Simulation summary

| Crystal | Space group | Case | measured | Theory | Remark | Cell volume per atom [Å^3/atom] |
|---|---|---|---|---|---|---|
| In4BP5 | R3m | - | - | vdW-DF2 | - | 25.3 |
| TaGe | Cmmm | - | - | BLYP | - | 20.7 |
| C$_{17}$H$_{22}$B$_{10}$ | No. 2 | at 1.5 GPa | C17H22B10 (P-1) at ambient pressure: volume = 9.63 Å³/atom (293 K, diffraction) | r2SCAN+D3(BJ) | - | 8.2 |
| intermetallic Ba$_2$MgAgAl$_4$ | No. 12 | +0.8% uniaxial strain along [010] | - | DFT-r2SCAN | - | 28.6 |
| C15 Fe$_2$Zr | No. 227 | - | volume = 14.83 Å³/atom (diffraction) | DFT-PBEsol | - | 13.8 |
| KB6 | Pm-3m | - | - | PET-MAD-S 1.6 (machine-learned potential) | - | 10.7 |
| W$_2$LaSiGeC | No. 99 | - | - | vdW-DF2 | - | 18.0 |
| Cu7Cd | Fm-3m | - | - | r2SCAN+SOC | - | 12.5 |
| intermetallic Ti$_2$CoCu | No. 139 | - | - | DFT-r2SCAN | - | 13.7 |
| intermetallic Sc$_4$Ag$_2$PdAl | No. 166 | - | - | DFT-PBEsol | - | 18.8 |
| Ga$_2$CuIr$_2$CrTi$_2$ | No. 42 | - | - | DFT-PBEsol | - | 13.6 |
| manganese iron germanide (MnFeGe$_2$) | No. 123 | -2.25% biaxial strain in the (100) plane | - | MACE-MPA-0 (machine-learned potential) | - | 12.0 |
| intermetallic NiRu$_7$ | No. 187 | - | - | PET-OMAD-S (machine-learned potential) | - | 13.0 |
| Mo2SnC | R3m | - | - | DFT-PBEsol | - | 14.4 |
| Ti4FeCo3 | I4/mmm | I4/mmm order with 50% unlike pairs | - | DFT-PBEsol | - | 12.6 |
| In3S4 | Cmmm | - | In3S4 (Fd-3m): volume = 22.02 Å³/atom (diffraction) | DFT-r2SCAN | - | 22.7 |
| Os$_6$BSi$_2$ | No. 189 | - | - | SOGGA | - | 12.5 |
| ZrTi2MoZn2 | Cmmm | -3% uniaxial strain along [001] | - | DFT-PBEsol | - | 16.1 |
| niobium diphosphide | No. 191 | - | - | DFT (LDA) | - | 14.1 |
| rubidium cesium niobium oxide (Rb$_2$CsNbO$_4$) | No. 121 | - | - | PET-OMat-S+D3(BJ) (machine-learned potential) | doubtful: it relaxed to a cell whose proportions differ from the given one's by over 8% | 24.9 |
| intermetallic AgCuAu$_3$Sn$_3$ | No. 156 | +3% biaxial strain in the (10-10) plane | - | DFT-r2SCAN | - | 21.4 |
| intermetallic Cr$_4$Fe$_2$PtNi$_3$ | No. 99 | - | - | DFT-PBEsol | doubtful | 11.3 |
| Sn$_4$C$_2$TeSe | No. 187 | at 9 GPa | - | DFT-PBEsol | - | 18.1 |
| YNiPb2 | Cmcm | - | - | DFT-r2SCAN | - | 24.1 |
| C$_{10}$H$_6$O$_6$ | No. 15 | at 4.5 GPa | C10H6O6 (C2/c) at ambient pressure: volume = 10.47 Å³/atom (296 K, diffraction) | rVV10 | - | 8.4 |
| Si3Ge7 | I-4m2 | - | - | PET-OMat-S (machine-learned potential) | - | 22.7 |
| Fr$_9$SbP$_2$ | No. 71 | - | - | DFT-HSE06 | - | 48.3 |
| MgGa2SSe3 | P1 | - | - | PET-OMAD-S (machine-learned potential) | - | 24.1 |
| barium zinc silicide (BaZn$_2$Si) | No. 63 | - | - | DFT-HSE06 | - | 23.3 |
| intermetallic MnPtFe$_6$ | No. 187 | - | - | DFT-r2SCAN | - | 13.1 |
| HgPbSeTe | No. 156 | - | - | DFT-r2SCAN | - | 37.6 |
| nickel trialuminide | No. 47 | -0.8% biaxial strain in the (001) plane | - | DFT (LDA) | - | 13.4 |